Calculated properties

Crystal & Space group & Case & Theory & Remark & Result & experimental value \\
\hline
Fe2P-type CoNiP & - & - & r2SCAN meta-GGA & - & E$_{form}$ -0.42 eV per atom & - \\
α-V$_4$As$_3$ & Cmcm & - & r2SCAN meta-GGA & - & E$_{form}$ -0.61 eV per atom & - \\
NiMn$_2$Sb$_2$O$_{10}$ & P4$_2$/mnm & - & r²SCAN+U & - & E$_{form}$ -1.67 eV per atom & - \\
Ag$_2$ReCl$_6$ & R-3 & - & HSE06 hybrid DFT & - & computed band gap E$_g$ 2.53 eV & - \\
Sc$_2$ReOs$_4$IrB$_2$ & P4/mbm & - & r2SCAN meta-GGA & with spin-orbit coupling & energy relative to competing phases 46 meV per atom & - \\
Bi$_2$FeO$_5$ & P2$_1$ & - & r²SCAN+U+rVV10 & - & E$_{form}$ -1.38 eV per atom & - \\
Ti3MoN5 & C2/m & - & r2SCAN meta-GGA & - & mean atomic volume 10.2 Å³/atom & - \\
NbV5In2 & P-4m2 & (001) surface & r2SCAN meta-GGA & - & surface energy per unit area 1.83 J/m2 & - \\
Au$_2$RuO$_5$ & P1 & - & r2SCAN meta-GGA & - & net magnetic moment μ 0.00 μB per atom & - \\
Fe2F7 & Imma & - & r²SCAN+U & - & E$_{form}$ -2.32 eV per atom & - \\
La$_3$ZrN$_4$ & P-1 & - & r2SCAN meta-GGA & - & computed band gap E$_g$ 0.00 eV & - \\
TiV2O6 & P42/mnm & - & r²SCAN+U & - & mean atomic volume 10.0 Å³/atom & - \\
Ge$_3$N$_4$ & P-43m & - & r2SCAN meta-GGA & - & mean atomic volume 11.7 Å³/atom & - \\
Sc$_2$Pd$_5$Bi$_3$ & P3m1 & - & PET-MAD, harmonic, on a structure that the potential relaxed and DFT didn't & - & frequency of the softest zone-centre optic mode with a machine-learning interatomic potential (negative when imaginary) 5 cm^-1; highest Γ-point phonon frequency without LO-TO splitting (machine-learning potential) 220 cm^-1; minimum phonon frequency over cell-doubling q-points with a machine-learned interatomic potential (negative values denote imaginary frequencies) -78 cm^-1; frequency of the most unstable phonon mode with a machine-learned interatomic potential (negative, or 0 if all modes are stable) -78 cm^-1; MLIP maximum phonon frequency 229 cm^-1 & - \\
Co5AlSi2 & Immm & - & DFT (PBEsol) & - & net magnetic moment μ 0.44 μB per atom & - \\
ScFe & R-3m & - & r2SCAN meta-GGA & - & maximum magnetic moment on an individual atom 2.55 μB; spontaneous magnetization 0.57 T; Fermi-level spin polarization magnitude 13 %; energy by which FM order is favored over the best competing order 30 meV per magnetic atom & - \\
CaY$_5$Co$_6$C$_6$ & P-4m2 & - & r2SCAN meta-GGA & - & maximum magnetic moment on an individual atom 1.51 μB; spontaneous magnetization 0.00 T; Fermi-level spin polarization magnitude 0.00 %; energy by which FM order is favored over the best competing order -58.7 meV per magnetic atom & - \\
orthorhombic Co$_2$Si & - & compare: mixture & DFT-LDA & - & V$_{LDA}$ 9.98 Å³/atom; E$_{form}$ calculated within the LDA -0.584 eV per atom; LDA max. site moment 0.19 μB & volume 10.89 Å³/atom (diffraction), formation enthalpy -27.6 kcal/mol, or -0.399 eV/atom (298 K, listed as formation energy) \\
BaHf$_2$O$_5$ & C2/m & - & r2SCAN meta-GGA & - & ρ 8.35 g/cm3; cohesive energy (E$_{coh}$) 7.29 eV per atom & - \\
Li$_3$Te$_2$ & P-3m1 & - & r2SCAN meta-GGA & - & mean atomic volume 24.2 Å³/atom & - \\
YSn$_2$O$_3$F & Imm2 & - & r²SCAN+rVV10 & - & net magnetic moment μ 0.00 μB per atom & - \\
NbVO$_4$F$_2$ & P2$_1$/c & - & r²SCAN+rVV10 & - & mean atomic volume 15.2 Å³/atom & - \\
AuKCl₄ & Cmcm & - & HSE06 hybrid DFT & - & net magnetic moment μ 0.00 μB per atom & - \\
Ca$_2$FeNbO$_6$ & P2$_1$/c & - & HSE06 hybrid DFT & - & computed band gap E$_g$ 3.53 eV & - \\
InSn3 & P6/mmm & - & r²SCAN+rVV10 & - & ρ 7.30 g/cm3; cohesive energy (E$_{coh}$) 3.21 eV per atom; DOS at E$_F$ 0.449 per eV per atom & - \\
GeSi$_2$O$_6$ & C2 & - & r2SCAN meta-GGA & - & ρ 3.21 g/cm3; energy relative to competing phases 29 meV per atom; cohesive energy (E$_{coh}$) 5.95 eV per atom & - \\
GaTiSbO$_6$ & P-31m & - & r²SCAN+rVV10 & - & mean atomic volume 10.3 Å³/atom & - \\
CuSc$_3$O$_6$ & C2/m & - & r2SCAN meta-GGA & - & computed E$_g$^dir 0.73 eV & - \\
MgSb$_5$ & C2/m & - & r²SCAN+rVV10 & - & mean atomic volume 29.6 Å³/atom & - \\
CaNb$_6$Ga & P4/nmm & - & r2SCAN meta-GGA & - & mean atomic volume 19.6 Å³/atom & - \\
K$_3$TmSb$_2$ & Ia-3 & - & r2SCAN meta-GGA & - & mean atomic volume 39.1 Å³/atom & - \\
AlMo$_2$(BO$_3$)$_3$ & P-3c1 & - & r²SCAN+U & - & computed band gap E$_g$ 4.10 eV & - \\